DFT results

formula, symmetry, system, functional, remark, result, lab value
Cd3F2Br2Cl2, Fmmm, "+2% uniaxial strain along [010], other dimensions held", revPBE+D3, -, ΔE vs. the undeformed cell 1.452 meV atom⁻¹; uniaxial normal stress (compression negative) 0.755 GPa, -
NaCaIn3P4, P-43m, -, GGA-PBE, without LO-TO splitting, highest optical phonon frequency at Γ 350 cm⁻¹, -
Cu₃YLa₂O₆, No. 12, -, r²SCAN, doubtful: it includes the strain energy of another functional's geometry, ΔEf -2.6 eV/atom, -
SnTiSr₂O₆, No. 87, -, GGA-PBEsol, -, V/N 13 Å^3/atom, -
Pt₂ThGe₂, No. 129, biaxially strained by +2% in the (001) plane, PET-OMat-S (machine-learned potential), -, ΔE vs. the undeformed cell 5.173 meV atom⁻¹; mean in-plane stress (negative in compression) 2.018 GPa, -
BeZnS2, R-3m, -, SevenNet-0 (machine-learned potential), without LO-TO splitting, highest optical phonon frequency at Γ 450 cm⁻¹, -
Ta₂LiNaO₆, No. 146, uniaxially strained by -0.75% along [0001], GGA-PBE, -, mean transverse strain ε_trans 0.194 %, -
Al₂In, No. 139, at a pressure of 8 GPa, DFT-LDA, -, V/N 17 Å^3/atom, -
rock-salt HfN, Fm-3m, -, GGA-PBE, -, V/N 12 Å^3/atom, volume = 11.53 Å³/atom (diffraction)
ordered Cd₀.₇₅Zn₀.₂₅Te, No. 156, -, rev-vdW-DF2, without LO-TO splitting, highest optical phonon frequency at Γ 169 cm⁻¹, -
wurtzite zinc sulfide, -, -, GLLB-SC, -, calculated energy band gap 3.7 eV, "band gap = 3.91 eV (2H, 2 K, gap at Gamma)"
Bi₂Cd, No. 191, fixed TlBi₂ cell, GGA-PBE, -, "density of electronic states g(E) within roughly 0.2 eV on either side of the Fermi level 0.588 states/eV per atom; Fermi-surface average of vF 8.594 10⁵ m/s; ħω_p (directional average) 7.070 eV; intraband plasma energy for polarisation parallel to the basal plane 6.401 eV; unscreened plasma frequency along c 8.247 eV; bulk resistivity × MFP, directional mean 10.53 10⁻¹⁶ Ω m²", -